Calculations on SiGeN2F2 [Cmmm] (at 1.5 GPa) with HSE06@PBE yield a computed minimum vertical band gap of 3.176 eV.

With revTPSS, we obtain for Ta2NbCN2 [#44] (remark: doubtful: it includes the strain energy of another functional's geometry) a formation enthalpy of -0.9 eV per atom.

With GFN1-xTB (tight binding), we obtain for ordered Sn0.2Si0.8C [#160] (+2.4% isotropic strain within the (10-10) plane) a strain energy per atom of 17.48 meV/atom and a half-trace of the in-plane stress tensor (compression negative) of 9.677 GPa.

Calculations on ordered MoS0.25Se1.75 [#8] with GFN1-xTB (tight binding) (remark: doubtful: it relaxed to a cell whose proportions differ from the given one's by over 8%) yield a computed minimum vertical band gap of 1.089 eV.

Calculations on Nb2CN [#166] with DFT-PBE yield a computed Eg of 0.0 eV.

With DFT-r2SCAN, we obtain for CoNiSnSi [#99] (-1% isotropic strain within the (001) plane) (remark: doubtful) an average DOS within approximately ±0.2 eV of the Fermi level of 0.517 states/eV per atom.

Calculations on Sn5S3Se7 [Cm] with PBE+D3(BJ) (remark: doubtful) yield a harmonic average of the effective mass of holes over crystal directions of 0.744 m₀.

With DFT-r2SCAN, we obtain for PbHg2SeTe2 [Imm2] a computed minimum vertical band gap of 0.693 eV.

With PET-OMat-S (machine-learned potential), we obtain for BiIn2GaSe6 [R3] (+5.4% shear strain between [11-20] and [0001]) a strain energy per atom of 3.562 meV/atom and a shear stress of 0.778 GPa.

With PET-OMAD-S (machine-learned potential), we obtain for Ag5FCl4 [#139] (+2% isotropic strain within the (100) plane) a mean atomic volume of 21 Å3/atom.

With DFT-r2SCAN, we obtain for SiO2 [Cc] a unit-cell edge length a of 5.077 angstrom, a unit-cell parameter b of 8.609 angstrom, a c-axis lattice parameter of 8.270 angstrom, a mass density of 2.209 g/cm³, a mean NN distance of 1.608 angstrom and a lattice parameter β (conventional cell) of 92.04 degrees. Experiment gives it a = 18.49, b = 4.991 Å (single crystal, single-crystal X-ray diffraction, on the paper's own axes) and a density of 2.26 g/cm³ (low tridymite (monoclinic)).

Calculations on W2MoCo [#225] (uniaxial [111] strain of +1.6%) with DFT-PBEsol yield an average DOS within approximately ±0.2 eV of the Fermi level of 1.005 states/eV per atom, a spin polarisation near the Fermi level of -18.78 %, a maximum atom-resolved spin moment of 1.135 μB, a strain energy per atom of 3.734 meV/atom and a uniaxial stress (tension positive) of 5.151 GPa.